1. Fr4Mg2SeS3 (Cm): PET-MAD-S 1.6 (machine-learned potential) (remark: doubtful: it relaxed to a cell whose proportions differ from the given one's by over 8%) volume per atom 36.1 A^3/atom
2. Au5Sn (R32), Li substituting for Au (next to 10 Au and 2 Sn), 1 in 20: LDA (remark: doubtful: it includes the strain energy of another functional's geometry) substitutional energy -1.27 eV
3. Cu3VSSe3 (R3m): HSE06 electron effective mass 1.80 m_0
4. MgSn2Sb2 (100) surface (Cmc21), 4.7 Å thick film: HSE06 (remark: doubtful: this k-mesh is coarse for a metal) conduction band minimum below the vacuum level 3.73 eV
5. Pd8Au3, film, in (100) orientation,, approx. thickness: 8 Å, orientation: {510} (parent cubic basis): HSE06 vacuum work function 5.05 eV
6. NiPd3Au3Al (C2/c): r2SCAN volume per atom 15.2 A^3/atom
7. Ca3Ag2F8 (P2/m), (100) surface, 13.3 Å film: r2SCAN conduction band minimum below the vacuum level 3.40 eV
8. Ti4C2GeSn (P-6m2), In substituting for Sn, 1 in 4: HSE06 average DOS within approximately ±0.4 eV of the Fermi level 0.317 states/eV per atom
9. Ta2Mn3Si (P63/mmc): PBEsol enthalpy of formation -0.50 eV atom⁻¹
10. YRhInGa4 (P4/mmm): PBEsol+DMFT max. long-lived d moment (PM state) 0.000 μ_B, maximum equal-time d-shell moment 1.159 μ_B
11. TiPt2Al4 (R-3m): HSE06 (remark: doubtful: it includes the strain energy of another functional's geometry) enthalpy of formation -1.00 eV atom⁻¹
12. zinc peroxide (001) surface (Pa-3), 4.9 Å thick film: r2SCAN conduction band minimum below the vacuum level 3.09 eV
13. Sb6STe8, neutral antisite S on the Sb sublattice (S_Sb) (site 3 of 3) in a sheet, 30-atom simulation cell: r2SCAN (remark: doubtful) vacuum work function 5.29 eV
14. Mg6PtGa2 (10-10) surface (P-62m), 6.7 Å thick film: PBEsol (remark: doubtful) average DOS within approximately ±0.2 eV of the Fermi level 0.554 states/eV per atom
15. KAgCl3 (C2/c), neutral native Ag interstitial (Ag_i), 30-atom simulation cell: HSE06 (remark: doubtful) total spin magnetic moment of the cell 1 μ_B
16. TiMoReS6 (Cm), sheet, 1 layer: r2SCAN+rVV10 vacuum work function 5.59 eV
17. Ga3N2P (Cmc21): HSE06 calculated direct band gap 2.902 eV
18. HfMoGa6 (P4/mmm), Ti incorporated on the Hf sublattice (Ti_Hf), 1 out of 4: PBEsol average DOS within approximately ±0.4 eV of the Fermi level 0.418 states/eV per atom
19. Mg6LaCu2 (P4/mmm), neutral antisite Mg on the La sublattice (Mg_La), 72-atom simulation cell: SOGGA11 average DOS within approximately ±0.4 eV of the Fermi level 0.541 states/eV per atom
20. Sn3Pb (I-42d): MGGAC average DOS within approximately ±0.4 eV of the Fermi level 0.467 states/eV per atom
21. cubic niobium-tin, Na incorporated on the Sn sublattice (Na_Sn), 25% Na doping: vdW-DF3-opt1 average DOS within approximately ±0.4 eV of the Fermi level 1.215 states/eV per atom
22. Ba2BiNbO6 (C2/m): HISS calculated energy band gap 3.61 eV [expt.: Ba2BiNbO6 (double perovskite, R-3): band gap 2.8 eV (film, 300 K, UV-vis-NIR absorption)]
23. Ti3Au3Zn3AlGa2 (P-1): LDA volume per atom 14.9 A^3/atom
24. VSn3S3Se5 (Pm), sheet, 1 layer: HSE06+D3(BJ) (remark: doubtful: the cells may be in different spin or electronic states, so their differences needn't come from the stated change) calculated energy band gap 0.40 eV
25. NaLiCaMgBr6 (R3): HSE06 volume per atom 27.9 A^3/atom
26. Cs2BrClF2 (I4mm), neutral Br vacancy, 30-atom cell: mTASK total spin magnetic moment of the cell 1.001 μ_B, maximum local spin moment 0.518 μ_B
27. Ti5Ga3 (I4/mcm): r2SCAN volume per atom 16.2 A^3/atom [expt.: Ti5Ga3 (P63/mcm): volume 16.55 Å³/atom (diffraction)]
28. Hf3Ti2S2Se8 (P3m1), neutral vacancy on the Ti sublattice (V_Ti) (next to 6 Se), 45-atom simulation cell, with respect to the elemental phases: rVV10 E_form 4.56 eV
29. Au3Ag6In2 (C2/m), (100) surface, 8.7 Å film: r2SCAN (remark: doubtful) average DOS within approximately ±0.2 eV of the Fermi level 0.251 states/eV per atom
30. Ca6NiSb2 (P-62m), Pb substituting for Sb, 1 in 12: r2SCAN substitutional energy 1.35 eV
31. PtNiS4 (P2/m), sheet, 2 layers: HSE06+D3(BJ) conduction band minimum below the vacuum level 5.43 eV
32. CaAuZn3 (Cmcm), (110) surface, 10.2 Å film: PBEsol average DOS within approximately ±0.2 eV of the Fermi level 0.463 states/eV per atom